Benchmark for Cs3Mo2I9 (P63/mmc)

### Volume
| source | value | notes |
|---|---|---|
| r2SCAN+U+rVV10 | 41.56 Å³/atom | calculated |
| measured | 40.18 Å³/atom | diffraction |